Calculated properties

Within DFT (PBE), a neutral O vacancy (site 4 of 4) in TaNbO5 (P21/m) (28-atom cell, from the pure elements) is found to have an E_f of 5.67 eV. a SSe2TeZn4(100) slab (I-42m, no. 121) (slab thickness = 5.7 Å) was studied in DFT (PBEsol), where its ionisation energy equals 5.77 eV. Within DFT (PBEsol), the (001) surface of rock-salt AgCl (Fm-3m) (10.9 Å film) is found to have a surface energy of 0.19 J m-2. Within RPBE, an Ir dopant on a Ni site in C15 HfNi2 (sublattice concentration 1/16) (remark: doubtful: it includes the strain energy of another functional's geometry) is found to have a substitution energy of -0.83 eV. Within DFT-LDA, a Ge dopant on a Bi site (next to 2 S and 4 Te) in Bi4SSb2Te8 (P-1, no. 2) (sublattice concentration 1/8) (remark: doubtful: it includes the strain energy of another functional's geometry) is found to have a substitution energy of 0.63 eV. Within SCAN, a neutral Ge interstitial in Ba5Ge3 (P4/ncc) (32-atom cell, Ba-rich) (remark: doubtful: it includes the strain energy of another functional's geometry) is found to have an E_f of 1.86 eV. Within DFT (PBEsol), FeSi-type AuBe is found to have a cell parameter a of 4.678 Å, a ρ of 13.36 g/cm3, an average nearest-neighbour interatomic distance of 2.494 Å and a separation of the closest pair of atoms of 2.494 Å. Experimentally, it has a = 4.668 Å (cubic FeSi-type B20, 300 K, powder X-ray diffraction). Within DFT (PBE), a neutral O vacancy defect (4-fold site) in scandium aluminate (C2/m, no. 12) (30 atoms per supercell, pure elements as reference) is found to have an E_f of 6.50 eV. Within PBE+D3(BJ), an As dopant on a Se site (site 1 of 2) in Ga3InS2Se2 (P3m1, no. 156) (sublattice concentration 1/8) (remark: doubtful: the moment doesn't fit the electron count, so bands are partly filled on this k-mesh) is found to have a net spin magnetic moment per cell of 0.557 Bohr magnetons and a highest spin magnetic moment among all atomic sites of 0.056 Bohr magnetons. wurtzite cuprous chloride was studied in RPBE, where its formation enthalpy equals -0.39 eV/atom. In experiments on CuCl (F-43m), the formation enthalpy is -32.6 kcal/mol, or -0.707 eV/atom (298 K). Br3Cs2I3Mg2 (P-6m2, no. 187) was studied in RPBE, where its cell volume per atom equals 44.8 A^3/atom. The (11-20) surface of yttrium silver fluoride (YAgF4) (R-3m, no. 166) (slab thickness = 4.0 Å) was studied in DFT-LDA, where its ionisation energy equals 6.90 eV. a trirutile cobalt tantalate(001) slab (slab thickness = 4.5 Å) was studied in DFT (PBEsol), where its surface energy equals 2.89 J m-2. Al6As2P3Sb (C2, no. 5) was studied in DFT (PBEsol), where its theoretical direct gap Eg,dir equals 1.064 eV. A neutral Al-on-Co antisite defect in CoAl5 intermetallic (P2/m, no. 10) (Co-rich limit, 24-atom supercell under +2% (001) biaxial strain ({111} of the parent cubic lattice)) was studied in DFT (PBE), where its E_f equals 1.00 eV. Within HSE06 hybrid DFT, R8 Si (R-3) is found to have a theoretical band gap of 0.22 eV. Experiment gives Si (phase not stated) a band gap of 1.12 eV (298 K, indirect, bulk).